First-principles data

HSE06+D3 gives K3Cu3Th2S7 in #63 a computed E_g^dir of 2.36 eV. Experimentally, it has an optical gap of 2.49 eV (at an unstated temperature, by optical spectroscopy).
BEEF-vdW predicts that CsCl-type thallium bromide in #221 has a ΔE_f of -0.92 eV/atom. In the lab, it shows a formation enthalpy of -41.29 kcal/mol.
PBE0 predicts that Cs2HgSn3Se8 in #19 (geometry: r2SCAN-rVV10) has a computed band-gap energy of 2.52 eV. When it is measured, the band gap is 1.96 eV (orthorhombic).
r2SCAN+D3 predicts that inverse spinel magnesium ferrite in #74 (remark: D3 may have made this false; the highest of several in any direction; with HSE06's ε∞) has a longitudinal optical phonon frequency at the Γ point of 751 1/cm.
B3LYP predicts that potassium metasilicate in #14 (remark: it relaxed far from the starting structure) has a ΔE_f of -2.52 eV/atom. As measured, K2SiO3 (orthorhombic) has a formation enthalpy of -1589.9 kJ/mol (298 K).
MS2 gives L12 trinickel aluminide an elastic modulus C33 of 286 GPa, an elastic modulus C44 of 159 GPa and an elastic modulus C66 of 159 GPa. In experiments on Ni3Al (Pm-3m), the C44 is 125.8 GPa (cubic L12, single crystal).
RPBE predicts that Rh2VSn in I4/mmm has a lattice parameter a of 4.120 angstrom and a lattice constant c of 7.420 angstrom. When it is measured, a = 4.062, c = 7.291 Å (tetragonally distorted Heusler).
r2SCAN+D4 gives lithium copper vanadate in #74 a volume of 10.0 Å3/atom. Experimentally, LiCuVO4 (Imma) has a volume of 10.29 Å³/atom (diffraction).
r2SCAN0 gives NH6AsO4 in I-42d a volume of 9.2 Å3/atom. Experiment gives it a volume of 9.53 Å³/atom (diffraction).
HSE06 predicts that skutterudite PrRu4P12 (remark: 4f moments left out) has a net magnetization of 0.00 μ_B/atom.
r2SCAN's gap plus its shift to 300 K, by r2SCAN's harmonic phonons, and in part a learned potential's expansion of a structure that it relaxed and DFT didn't predicts that HoN in Fm-3m (on the r2SCAN structure) (remark: 4f levels left out) has a computed band-gap energy of 0.46 eV. When HoN (Fm-3m) is measured, the smallest direct gap is 1.48 eV (film, optical spectroscopy).
r2SCANh predicts that PbVO3Cl in #62 has a lattice parameter a of 10.199 angstrom, a cell parameter along the b axis of 5.258 angstrom and a lattice constant c of 7.203 angstrom. When PbVO3Cl (Pnma) is measured, a = 10.022, b = 5.288, c = 7.171 Å (single crystal, 153 K, single-crystal X-ray diffraction, on the paper's own axes).
vdW-DF-cx gives rock-salt ytterbium telluride (remark: the same as without the splitting, since it is a metal in vdW-DF-cx) a highest phonon frequency as q → 0 including the nonanalytic term of 125 1/cm. When YbTe (Fm-3m) is measured, the zone-centre LO phonon is 145 cm⁻¹ (IR).
PBE predicts that Cs2Ag2TiS4 in #132 has a volume of 28.9 Å3/atom. In the lab, Cs2Ag2TiS4 (P42/mcm) shows a volume of 27.35 Å³/atom (153 K, diffraction).
PBE gives Zn2SiO4 in R-3 a ΔE_f of -2.03 eV/atom. In the lab, it shows a formation enthalpy of -379.8 kcal/mol (willemite, 298 K).
vdW-DF3-opt2 predicts that zirconium silicon sulfide in #129 has an elastic modulus C33 of 228 GPa, an elastic modulus C44 of 88.7 GPa and an elastic modulus C66 of 132 GPa.
vdW-DF-cx predicts that filled skutterudite LaFe4Sb12 has a volume of 22.0 Å3/atom.
PBE predicts that β-uranium trioxide has a ΔE_f of -2.97 eV/atom. In the lab, it shows a formation enthalpy of -1220 kJ/mol, or -3.161 eV/atom (β).
HSE06 predicts that defect chalcopyrite HgIn2Te4 has a lattice parameter a of 6.355 angstrom and a lattice constant c of 12.549 angstrom. When HgIn2Te4 (I-4) is measured, a = 6.186, c = 12.37 Å (defect chalcopyrite, 298 K, structure assignment marked uncertain).
RPBE predicts that GdPt in #62 has a m_spin(Gd) of 6.97 Bohr magnetons.
BLYP gives geikielite (magnesium titanate) (remark: without LO-TO splitting) a highest optical phonon frequency at Γ of 681 1/cm. Experimentally, MgTiO3 (R-3) has a highest zone-centre phonon of 714 cm⁻¹ (powder, 293 K, Raman spectroscopy).
AM05 predicts that ytterbium arsenide in #225 has a m_spin(Yb) of 0.00 Bohr magnetons. Measurements on it find an ordered moment of 0.85 μB (rock salt, for Yb, earlier experiment).
vdW-DF3-opt2 gives ytterbium(II) chloride in #61 a computed band-gap energy of 0.91 eV.
r2SCAN, corrected for spin-orbit coupling predicts that beta-cadmium tellurite in #62 has a ΔE_f of -1.23 eV/atom. In experiments on CdTeO3 (amorphous), the formation enthalpy is -618 kJ/mol.